Computed values

MoVN2 (P-6) | DFT (r2SCAN) | DOS within ~0.4 eV of E_F: 0.463 states/eV per atom
Ru2ZnMo3V6 (Immm) | DFT (PBEsol) | DOS within ~0.4 eV of E_F: 0.740 states/eV per atom | G_VRH: 100.6 GPa | aggregate Young's modulus Y (VRH): 264.6 GPa | ν (Hill average): 0.316 | longitudinal acoustic velocity (polycrystalline average): 6.519 km/s | polycrystalline shear wave velocity: 3.384 km/s
PbSi2Ge3 (P3m1) | DFT (r2SCAN) | DOS within ~0.4 eV of E_F: 0.179 states/eV per atom
Rh2TiGe2 (Fmmm) | DFT (r2SCAN) | DOS within ~0.4 eV of E_F: 0.620 states/eV per atom | maximum zone-centre vibrational frequency of the computational cell: 342.4 cm-1
TiNbTa2S8 (Pmm2) | r²SCAN+rVV10 | DOS within ~0.4 eV of E_F: 0.350 states/eV per atom | electron spin polarization in an energy window around E_F: -2.82 % | maximum site-projected spin moment: 0.544 μB
AlAu3In3As7 (R3m) | BEEF-vdW | DOS within ~0.4 eV of E_F: 0.461 states/eV per atom
ZrNbSe4 (P2/m) | DFT (r2SCAN) | DOS within ~0.4 eV of E_F: 0.443 states/eV per atom
Ti6Cd2Cu (Fmmm) | DFT (PBEsol) | DOS within ~0.4 eV of E_F: 0.869 states/eV per atom | G_VRH: 41.17 GPa | aggregate Young's modulus Y (VRH): 109.7 GPa | maximum zone-centre vibrational frequency of the computational cell: 280.8 cm-1 | ν (Hill average): 0.332 | longitudinal acoustic velocity (polycrystalline average): 5.066 km/s
Sr2Ni4SiGe3 (Amm2) | DFT (PBEsol) | DOS within ~0.4 eV of E_F: 0.641 states/eV per atom | G_VRH: 42.81 GPa | aggregate Young's modulus Y (VRH): 109.5 GPa | maximum zone-centre vibrational frequency of the computational cell: 349.8 cm-1 | ΔE_mix vs. I4/mmm SrNi2Si2 and I4/mmm SrNi2Ge2: -1.727 meV per atom | ν (Hill average): 0.279
Bi4Zr4Zn3Mg (I4mm) | hybrid DFT (HSE06) | DOS within ~0.4 eV of E_F: 0.379 states/eV per atom | ΔE_mix vs. P4/nmm MgZrBi and P4/nmm ZnZrBi: 8.187 meV per atom
Mn2NiPt9 (P-3m1), +2.4% biaxial strain in the (0001) plane, other dimensions held | v2-sregTM | DOS within ~0.4 eV of E_F: 0.943 states/eV per atom | electron spin polarization in an energy window around E_F: -7.09 % | maximum site-projected spin moment: 3.828 μB
Pd2RuCoSi2 (P-4m2) | HSE12s | DOS within ~0.4 eV of E_F: 0.175 states/eV per atom | electron spin polarization in an energy window around E_F: -45.40 % | maximum site-projected spin moment: 2.110 μB
Ga4Mn (Im-3m) | rMS-RPBEl | DOS within ~0.4 eV of E_F: 0.267 states/eV per atom | maximum site-projected spin moment: 1.575 μB; vs measured: ordered moment 0.8 μB (cubic PtHg4 type, for Mn, 1.5 K, neutron powder diffraction)
Fe3N2 (I4/mmm), [100] axis strained uniaxially by +1.5% | LDA (VWN) (remark: not the ground state) | DOS within ~0.4 eV of E_F: 1.252 states/eV per atom | maximum site-projected spin moment: 2.313 μB
ZnSc2Cd (P4/mmm) | HISS+SOC | DOS within ~0.4 eV of E_F: 0.478 states/eV per atom
Al5GaN5As (Cm) | r²SCAN+SOC | DOS within ~0.4 eV of E_F: 0.039 states/eV per atom
Ga4HgZnPd2La2 (C222) | HISS+SOC | DOS within ~0.4 eV of E_F: 0.450 states/eV per atom
scandium monogermanide (P21/m) | DFT (r2SCAN) | DOS within ~0.4 eV of E_F: 0.473 states/eV per atom | maximum zone-centre vibrational frequency of the computational cell: 267.6 cm-1
Zn2Sr3Ba3 (Immm) | DFT (r2SCAN) | DOS within ~0.4 eV of E_F: 1.028 states/eV per atom | maximum zone-centre vibrational frequency of the computational cell: 107.9 cm-1 | ΔE_mix vs. P4/mmm Sr3Zn and P4/mmm Ba3Zn: -0.674 meV per atom
Cu2PtNi5Co4 (I4/mmm) | DFT (PBEsol) | DOS within ~0.4 eV of E_F: 1.010 states/eV per atom | electron spin polarization in an energy window around E_F: -57.70 % | G_VRH: 108.1 GPa | aggregate Young's modulus Y (VRH): 279.5 GPa | maximum zone-centre vibrational frequency of the computational cell: 289.3 cm-1 | maximum site-projected spin moment: 1.748 μB
Pb2Mn2Ba (Fmmm) | hybrid DFT (HSE06) | DOS within ~0.4 eV of E_F: 0.362 states/eV per atom | electron spin polarization in an energy window around E_F: -20.36 % | maximum site-projected spin moment: 4.571 μB
Al5B2P2Sb5 (R3m), lattice fixed to that of Al5B2P2As5 | hybrid DFT (HSE06) | DOS within ~0.4 eV of E_F: 0.074 states/eV per atom
TiHf2Zr3Ge2Si (Amm2) | rMS-RPBEl | DOS within ~0.4 eV of E_F: 0.647 states/eV per atom | ΔE_mix vs. P-62m Zr3Ti3Ge2Si and P-62m Zr3Hf3Ge2Si: 5.516 meV per atom
ZrHf3Se6Te2 (P2/m) | HSE06+D3(BJ) | DOS within ~0.4 eV of E_F: 0.115 states/eV per atom